DFT results

## Lu$_3$ScAu$_4$Sn$_4$ intermetallic in P$\bar{4}$3m
PET-OMAD-S (machine-learned potential) results
arithmetic mean of the Voigt and Reuss shear moduli: 40.20 GPa
modulus of elasticity (Hill average): 105.0 GPa
maximum phonon frequency at Γ (simulation cell): 206.7 cm^-1
energy relative to the composition-weighted average of ScAuSn and LuAuSn in their F$\bar{4}$3m forms: 5.024 meV per atom
polycrystalline Poisson's ratio ν (Hill average): 0.306
longitudinal sound velocity v$_l$ (polycrystalline): 3.629 km/s

## WMoO4 in Cm, sheet, 5 layers
PBE+D3(BJ) results
electron affinity: 5.36 eV

## calcium fluoride in Fm$\bar{3}$m, neutral Ca-site vacancy (VCa), supercell of 48 atoms, under fluorine-rich conditions
DFT (LDA) results
energy of formation: 2.23 eV

## Cd$_6$Te$_5$Se in Cm
PET-OMat-S (machine-learned potential) results
incompressibility: 36 GPa

## zinc blende aluminum arsenide(110) in F$\bar{4}$3m, 4.0 Å thick film
HSE06@PBE results
valence band maximum below the vacuum level: 6.11 eV
measured: AlAs (F-43m): ionisation energy 6 eV

## rock salt zinc oxide
HSE06@PBE results
computed bandgap: 2.72 eV
measured: ZnO (wurtzite, P63mc): band gap 3.37 eV (bulk)

## HfNbCN in R3m, (11-20) surface, 4.8 Å film
DFT-PBE results
average distance from each atom to its closest neighbor: 2.157 Å
slab thickness between the outermost nuclei: 3.253 Å
shortest interatomic distance: 2.124 Å

## rubidium hexafluorostannate(11$\bar{2}$0) in P$\bar{3}$m1, 9.3 Å thick film
DFT-r2SCAN results
electron affinity: 2.89 eV

## rock-salt HfN in Fm-3m
AM05 results
density of states within about 0.2 eV of the Fermi energy: 0.300 states/eV per atom
average electron speed at the Fermi level: 11.00 10⁵ m/s

## C15 Bi$_2$Cs, Sn substituting for Bi (SnBi), substituted fraction x = 1/16
DFT-r2SCAN results
remark: doubtful
density of states within about 0.4 eV of the Fermi energy: 0.348 states/eV per atom

## Co4Si3Ge in Im-3m
PET-OMat-S (machine-learned potential) results
incompressibility: 188 GPa

## Hf2SnS6 in C2/m
SevenNet-l3i5+D3(BJ) (machine-learned potential) results
arithmetic mean of the Voigt and Reuss shear moduli: 25.77 GPa
modulus of elasticity (Hill average): 64.45 GPa
polycrystalline Poisson's ratio ν (Hill average): 0.251

## Pt$_2$GeSi in Pmn2$_1$
PET-OMAD-S (machine-learned potential) results
incompressibility: 175 GPa

## CaPbF$_4$ (calcium lead fluoride) in R$\bar{3}$m, neutral Pb-site vacancy (VPb), 24-atom supercell under -1% (0001) biaxial strain ({111} of the parent cubic lattice)
DFT-PBE results
computed widest DOS gap near the Fermi level E$_F$: 3.413 eV
computed ε(lowest unoccupied) − ε(highest occupied): 1.193 eV

## TaWMo$_2$S$_8$ (tantalum tungsten molybdenum sulfide) in Pmm2, neutral Mo on the S site (MoS) (next to 2 Mo and 1 W), 24-atom supercell, referenced to the pure elements
rVV10 results
energy of formation: 4.29 eV

## SnSiO4 in Cmmm, (010) surface, 6.5 Å film
DFT-PBE results
surface formation energy: 0.88 J/m²

## GaCuAsBr(11$\bar{2}$0) in R3m, 6.1 Å thick film
DFT-PBE results
average distance from each atom to its closest neighbor: 2.402 Å
slab thickness between the outermost nuclei: 4.709 Å
shortest interatomic distance: 2.327 Å

## Mg4HfZrO8 in C2/m, neutral Hf-on-Mg antisite (6-fold site), 28-atom cell
DFT-r2SCAN results
average outward displacement of the defect's nearest neighbors: 0.006 Å
maximum host-atom displacement: 0.167 Å

## MoReS$_4$ (molybdenum rhenium sulfide) in C2/m, nanosheet, 5-layer-thick film
DFT (LDA) results
density of states within about 0.2 eV of the Fermi energy: 0.449 states/eV per atom

## Mo$_2$S$_3$Se in P3m1, neutral S on the Se site (SSe), periodic cell with 24 atoms
DFT (LDA) results
computed widest DOS gap near the Fermi level E$_F$: 0.691 eV
computed ε(lowest unoccupied) − ε(highest occupied): 0.691 eV
measured: Mo2S3Se (alloy, P63/mmc): optical gap 1.79 eV (1 layer, photoluminescence)

## laurionite-type HPbOBr, neutral Pb-site vacancy (VPb), periodic cell with 32 atoms
DFT-r2SCAN results
average outward displacement of the defect's nearest neighbors: 0.247 Å
maximum host-atom displacement: 0.981 Å

## diamond cubic Si in Fd-3m, (110) surface, 3.8 Å film, hydrogen-capped
DFT-PBEsol results
electron affinity: 3.04 eV

## WNbS$_2$Se$_2$ in Pm, nanosheet, 1L
PBE+D3(BJ) results
average distance from each atom to its closest neighbor: 2.462 Å
height difference Δz between the highest and lowest atoms: 3.330 Å
lattice constant a: 3.310 Å
cell parameter along the b axis: 5.729 Å

## AlGa$_2$SbAs$_2$(100) in I$\bar{4}$m2, 4.1 Å thick film
DFT-r2SCAN results
average distance from each atom to its closest neighbor: 2.431 Å
slab thickness between the outermost nuclei: 3.557 Å
shortest interatomic distance: 2.379 Å